Computed values

formula	symmetry	system	method	remark	result	experiment
AuAlTe₂	R3m, rhombohedral	-	PBE+SOC	-	DOS within ~0.2 eV of EF 0.202 states/eV per atom; mean carrier speed at the Fermi energy 3.480 10⁵ m/s	-
WN	P63/mmc	-3% biaxial strain in the (0001) plane	PBEsol	-	DOS within ~0.2 eV of EF 0.329 states/eV per atom; energy relative to the unstrained structure 50.89 meV/atom; average in-plane normal stress (+ tensile, − compressive) -28.34 GPa	-
ordered AlTe₀.₅S₀.₅	Fmmm, orthorhombic	-	LDA	-	DOS within ~0.2 eV of EF 0.109 states/eV per atom	-
HfMo	Pm3̄m, cubic	cell parameters taken from TiMo	PBEsol	-	DOS within ~0.2 eV of EF 1.360 states/eV per atom; mean carrier speed at the Fermi energy 5.342 10⁵ m/s	-
orthorhombic NiGe	Pnma	+2.25% shear strain between [001] and [010]	PBE	doubtful: the k-mesh, or the interpolation on it, may be too coarse	DOS within ~0.2 eV of EF 0.309 states/eV per atom	-
RuMoCN	P6̄m2, hexagonal	-	PBE	-	DOS within ~0.2 eV of EF 0.695 states/eV per atom	-
ZrHf₂Nb₂N₅	R3m, rhombohedral	cell parameters taken from ZrTi₂Nb₂N₅	PBE	doubtful	DOS within ~0.2 eV of EF 0.329 states/eV per atom	-
NbOS	-	nanosheet	r2SCAN	-	DOS within ~0.2 eV of EF 1.191 states/eV per atom	-
Ti₅C₂N₃	C2/m, monoclinic	(001) plane strained biaxially by +1%	r2SCAN	-	DOS within ~0.2 eV of EF 0.340 states/eV per atom; energy relative to the unstrained structure 3.667 meV/atom; average in-plane normal stress (+ tensile, − compressive) 6.153 GPa	-
NiPtCuAl	F-43m	-	r2SCAN	-	DOS within ~0.2 eV of EF 0.483 states/eV per atom; mean carrier speed at the Fermi energy 6.637 10⁵ m/s	-
Nb₂CAs MAX phase	-	(0001) plane strained biaxially by +1.2%	r2SCAN	-	DOS within ~0.2 eV of EF 0.315 states/eV per atom; energy relative to the unstrained structure 4.386 meV/atom; average in-plane normal stress (+ tensile, − compressive) 4.153 GPa	-
Nb₃W₃Zn₄	Amm2, orthorhombic	(010) plane strained biaxially by -2.4%	PBE	-	DOS within ~0.2 eV of EF 0.409 states/eV per atom; energy relative to the unstrained structure 21.91 meV/atom; average in-plane normal stress (+ tensile, − compressive) -9.283 GPa	-
TiMoSSe₃	P3m1, trigonal	-	r2SCAN+rVV10	doubtful	DOS within ~0.2 eV of EF 0.200 states/eV per atom	-
AuAgZn2	Fm-3m	-	PBE+SOC	-	DOS within ~0.2 eV of EF 0.233 states/eV per atom; mean carrier speed at the Fermi energy 14.00 10⁵ m/s	-
Sc₂PBr	Fmmm, orthorhombic	under 3 GPa	r2SCAN	-	DOS within ~0.2 eV of EF 0.573 states/eV per atom	-
Li₄Au₂SnPb	R3m, rhombohedral	cell parameters taken from Li₄Au₂GaPb	PBE	-	DOS within ~0.2 eV of EF 0.241 states/eV per atom	-
bcc tantalum metal	-	applied [110]–[001] shear of +3.38%	SCAN	-	DOS within ~0.2 eV of EF 1.307 states/eV per atom; mean carrier speed at the Fermi energy 6.163 10⁵ m/s; energy relative to the unstrained structure 3.878 meV/atom; τ_shear 2.015 GPa	-
platinum (Pt)	-	-	rev-vdW-DF2	-	DOS within ~0.2 eV of EF 1.845 states/eV per atom; mean carrier speed at the Fermi energy 4.160 10⁵ m/s; G_VRH 65.27 GPa; VRH Young's modulus 180.9 GPa; elastic modulus C11 330.0 GPa; elastic modulus C12 232.7 GPa	shear modulus = 64 GPa (fcc), Young's modulus = 165 GPa (fcc, 298 K, annealed), C11 = 358 GPa (fcc), C12 = 250.7 GPa (cubic, single crystal)
TiCoSi	P6̄2m, hexagonal	-	PBEsol	-	DOS within ~0.2 eV of EF 0.754 states/eV per atom	-
BFO (BiFeO₃)	R3c, rhombohedral	(0001) plane strained biaxially by +0.5%	PBE	not the ground state	DOS within ~0.2 eV of EF 0.543 states/eV per atom; spin polarization near the Fermi level -54.36 %; maximum site-projected spin moment 3.459 μ_B	BiFeO3 (R3c): ordered moment = 3.9 μB (for Fe, give or take 0.2, including the spin that spreads onto neighbouring oxygen, at 5 K, by inelastic neutron scattering, on a single crystal)
ReAsF	P6̄m2, hexagonal	under 1 GPa	LDA	-	DOS within ~0.2 eV of EF 0.669 states/eV per atom	-
NaSn₂As₂	R3̄m, rhombohedral	(0001) plane strained biaxially by -0.5%	BLYP	-	DOS within ~0.2 eV of EF 0.357 states/eV per atom; energy relative to the unstrained structure 0.336 meV/atom; average in-plane normal stress (+ tensile, − compressive) -0.410 GPa	-
Zr₂TiPtSi₄	Pm, monoclinic	(001) plane strained biaxially by -3%	r2SCAN	-	DOS within ~0.2 eV of EF 0.444 states/eV per atom; energy relative to the unstrained structure 22.60 meV/atom; average in-plane normal stress (+ tensile, − compressive) -6.903 GPa	-
Sr₂TiNbO₆	P4/mmm, tetragonal	-	PBE	-	DOS within ~0.2 eV of EF 0.192 states/eV per atom	-